DFT results

crystal; symmetry; case; theory; remark; result; observed
Br4ClISc2; Cm; -; LDA; without LO-TO splitting; maximum zone-center phonon frequency (no LO-TO splitting) 321 cm^-1; -
PtS4Sn; P-3m1; +3% uniaxial strain along [1-100]; r²SCAN+D3(BJ); -; "E_strain 8.378 meV per atom; uniaxial stress σ (positive in tension) 4.342 GPa"; -
SrLa; P-3m1; -; r2SCAN; -; "density of electronic states g(E) within roughly 0.2 eV on either side of the Fermi level 1.329 states/eV per atom; intraband plasma frequency ωp (isotropic average) 2.039 eV; ab-plane unscreened plasma frequency 1.967 eV; unscreened plasma frequency along c 2.178 eV; ρ × λ (directional average) 37.07 10⁻¹⁶ Ω m²; basal-plane ρλ 35.81 10⁻¹⁶ Ω m²"; -
GaPtSr; P-6m2; -; PBEsol; -; E_f -0.77 eV atom⁻¹; -
La3SSb2; P-3m1; -; r2SCAN; -; mean atomic volume 31.9 Å^3/atom; -
MgNi2In; P4/mmm; -; SOGGA; -; "basal-plane ρλ 8.206 10⁻¹⁶ Ω m²; c-axis resistivity–mean free path product 7.787 10⁻¹⁶ Ω m²"; -
Sr3SeTe2; Immm; -; LDA; -; calculated electronic band gap 1.64 eV; -
Au3GeLa; Cm; -; PET-OMat-S (machine-learned potential); -; E_f -0.60 eV atom⁻¹; -
Al4AsSb3; Pmm2; -; PET-MAD-S 1.6 (machine-learned potential); -; "Hill-averaged shear modulus GH 30.26 GPa; VRH Young's modulus 76.52 GPa; Γ-point frequency of the computational cell's topmost phonon branch 350.3 cm^-1; ν (Hill average) 0.264; Vickers hardness HV from an empirical formula 4.569 GPa; polycrystalline longitudinal elastic wave velocity vl 4.803 km/s"; -
VZr2S3Se3; P3m1; -; r²SCAN+rVV10; without LO-TO splitting; maximum zone-center phonon frequency (no LO-TO splitting) 341 cm^-1; -
BiCa2K2Sb; P4mm; -; rev-vdW-DF2; -; calculated lowest direct bandgap 1.310 eV; -
Ta5W; P-3m1; at 16 GPa; rev-vdW-DF2; -; calculated electronic band gap 0.00 eV; -
AlCl6Cs2Li; Fm-3m; -; HSE06; -; calculated lowest direct bandgap 5.364 eV; -
F6HgLi2Mg; R3; +1% uniaxial strain along [0001]; r2SCAN; without LO-TO splitting; maximum zone-center phonon frequency (no LO-TO splitting) 448 cm^-1; -
BeS4Zn3; I-42m; -; r2SCAN; -; "ρ 3.814 g cm⁻³; average nearest-neighbor distance 2.204 angstrom; lattice parameter a 5.262 angstrom; unit-cell edge length c 10.48 angstrom; average distance from the S site to its 4 nearest neighbors 2.279 angstrom"; -
AsCsZn; P4/nmm; -; r2SCAN; -; E_f -0.52 eV atom⁻¹; -
Al2AsSb; Pmn21; -; PET-OMAD-S (machine-learned potential); -; bulk modulus B 58 GPa; -
Al2O8PTa; Cmmm; -; r²SCAN+D3(BJ); without LO-TO splitting; maximum zone-center phonon frequency (no LO-TO splitting) 950 cm^-1; -
Al3BN3Sb; P3m1; -; rev-vdW-DF2; -; calculated electronic band gap 0.00 eV; -
α-magnesium sesquicarbide; -; -3.6% biaxial strain in the (001) plane, other dimensions held; LDA; without LO-TO splitting; maximum zone-center phonon frequency (no LO-TO splitting) 1842 cm^-1; -
BiCuO4; Cmmm; +0.5% biaxial strain in the (001) plane; PET-OMat-S (machine-learned potential); -; "E_strain 0.348 meV per atom; mean in-plane stress (negative in compression) 0.921 GPa"; -
w-boron nitride; P63mc; +1.12% shear strain between [1-100] and [11-20]; HSE06; -; calculated electronic band gap 6.47 eV; unstrained BN (phase not stated): band gap = 5.9 eV (298 K)
AlN2Ti; I41/amd; -; HSE06; -; mean atomic volume 8.9 Å^3/atom; -
cinnabar-type cadmium telluride; -; -; LDA; -; mean atomic volume 29.4 Å^3/atom; CdTe (F-43m): volume = 34.01 Å³/atom (diffraction)
NbPtTa2; P4/mmm; -; r²SCAN-L; -; "density of electronic states g(E) within roughly 0.2 eV on either side of the Fermi level 0.922 states/eV per atom; mean Fermi speed 3.281 10⁵ m/s"; -
Br4HgPbTl2; C2/m; -2.25% biaxial strain in the (010) plane; PET-OMat-S (machine-learned potential); -; mean atomic volume 36.2 Å^3/atom; -
AsBrCa3Cl2; P4/mmm; on the lattice of Ca3SbBrCl2; r²SCAN+D4; -; calculated electronic band gap 2.21 eV; -
PbSrTe2; R-3m; -; r2SCAN; -; mean atomic volume 36.5 Å^3/atom; -
CdZnSi2Sb2P2; C2; -; HSE06; -; mean atomic volume 24.2 Å^3/atom; -
Y2AgSn; Fm-3m; -; HSE06; doubtful: it includes the strain energy of another functional's geometry; E_f -0.60 eV atom⁻¹; -
AgCsF6Pb; P312; on the lattice of CsNaPbF6; r²SCAN+rVV10; -; calculated electronic band gap 1.40 eV; -
Hg3S5Zn2; Imm2; -; Stillinger-Weber (force field); -; bulk modulus B 73 GPa; -